DFT results

r2SCAN+rVV10 run on RhNiZn2 [P4/mmm, No. 123], neutral nickel-on-zinc antisite defect (Ni_Zn), supercell size: 32 atoms finished: electronic density of states near the Fermi level (within about 0.4 eV) = 0.443 states/eV per atom, DOS spin polarization near EF = -23.41 %, total magnetic moment per cell = 2.238 Bohr magnetons, largest on-site spin moment = 0.963 Bohr magnetons
r2SCAN+SOC run on Ti2GaC [R-3m, No. 166], neutral gallium-on-carbon antisite defect (Ga_C), supercell size: 28 atoms finished: electronic density of states near the Fermi level (within about 0.4 eV) = 0.416 states/eV per atom
HSE03 run on Pd6SnBi2 [Cm, No. 8], antimony-for-tin substitution (Sb_Sn), 1 out of 4 finished: electronic density of states near the Fermi level (within about 0.4 eV) = 0.300 states/eV per atom
HSE06 run on In3N2P [Imm2, No. 44], (100) slab, film thickness 5.6 Å finished: ionization potential = 5.55 eV
rVV10 run on Ge2MnSe4 [R-3m], Ti substituting for Mn, 1 in 4 finished: electronic density of states near the Fermi level (within about 0.4 eV) = 0.386 states/eV per atom, DOS spin polarization near EF = 21.53 %, total magnetic moment per cell = 9.977 Bohr magnetons, largest on-site spin moment = 3.338 Bohr magnetons
TPSSh run on Ga2Te5 [Cmc21] finished: calculated VBM–CBM gap = 1.31 eV; vs lab value: Ga2Te5 (I4/m): smallest direct gap 1.36 eV (film, optical absorption corrected for scattering)
PBEsol run on TaWMo2 [Imm2, No. 44] finished: average volume per atom = 15.9 Å³ per atom
PBEsol run on RbKC2 [Pnma, No. 62] finished: elastic-constant Debye temperature TD = 215.6 K
HSE06 run on SrY2Ag2Al7 [C2/m, No. 12], neutral interstitial strontium (Sr_i), supercell size: 36 atoms finished: electronic density of states near the Fermi level (within about 0.4 eV) = 0.280 states/eV per atom
r²SCAN run on Hf3PTe3 [P2_1/m, No. 11], (010) slab, film thickness 3.8 Å finished: electronic density of states near the Fermi level (within about 0.2 eV) = 0.560 states/eV per atom
HISS run on HfFe6Zn6 [C2/m] finished: electronic density of states near the Fermi level (within about 0.4 eV) = 0.316 states/eV per atom, DOS spin polarization near EF = -0.56 %, largest on-site spin moment = 3.100 Bohr magnetons
PBEsol run on SrMgS2O8 [R-3, No. 148], neutral missing oxygen atom (v_O) (4-fold site), 48 atoms per supercell, pure elements as reference finished: formation enthalpy = 2.98 eV
r2SCAN+SOC run on Sr9In3O2 [P-3m1, No. 164], barium-for-strontium substitution (Ba_Sr) (12-fold site), 1 out of 18 finished: electronic density of states near the Fermi level (within about 0.4 eV) = 0.759 states/eV per atom
MS1 run on Y2Sc4InN7 [Imm2, No. 44], neutral missing scandium atom (v_Sc) (site 2 of 4), supercell size: 28 atoms (remark: doubtful: the moment doesn't fit the electron count, so bands are partly filled on this k-mesh) finished: total magnetic moment per cell = 2.764 Bohr magnetons, largest on-site spin moment = 0.385 Bohr magnetons
PBEsol run on Ca6AuSb2 [P-62m, No. 189], (10-10) slab, film thickness 21.3 Å finished: work function φ = 2.78 eV
CAM-B3LYP run on Ag4TeO4S [P2_13, No. 198], iron-for-silver substitution (Fe_Ag) (6-fold site), 1 out of 16 (remark: doubtful) finished: calculated max. energy gap near EF = 2.656 eV, calculated E_gap (HOMO-LUMO) = 2.656 eV
SCAN run on CsKAcBiTe4 [P2/m, No. 10] (remark: doubtful) finished: electron band mass = 0.25 m_e
OFR2 run on MoPt2Cu [P4/mmm], W substituting for Mo, 1 in 8 (remark: doubtful: it includes the strain energy of another functional's geometry) finished: ΔE_sub = 0.11 eV
HSE06 run on EuCdPb [P6_3mc, No. 186], (11-20) slab, film thickness 5.0 Å finished: ionization potential = 3.59 eV
PBEsol run on CdS [R3m, No. 160], (11-20) slab, film thickness 8.2 Å finished: ionization potential = 6.06 eV; vs lab value: CdS (phase not stated): ionisation energy 7.26 eV (photothreshold)
HSE06 run on defect antifluorite Li6CoO4, cadmium-for-lithium substitution (Cd_Li) (site 2 of 2), 1 out of 24 finished: lattice constant a = 6.579 Å, c-axis length = 4.676 Å, avg. dopant–NN distance (4 neighbors) = 2.301 Å, relative change in volume per atom = 3.896 %
HSE06 run on CaFeC, (100)-oriented slab, thickness ≈ 12 Å, indices referred to the ordered cell, Y substituted for the outermost Ca finished: work function φ = 3.66 eV
PBEsol run on Y2Cr2C3 [C2/m, No. 12], boron-for-carbon substitution (B_C) (3-fold site), 1 out of 12 finished: electronic density of states near the Fermi level (within about 0.4 eV) = 0.608 states/eV per atom
PBEsol run on EuAu2Ge2 [Fmmm] finished: electronic density of states near the Fermi level (within about 0.4 eV) = 1.539 states/eV per atom, DOS spin polarization near EF = 80.17 %, largest on-site spin moment = 6.509 Bohr magnetons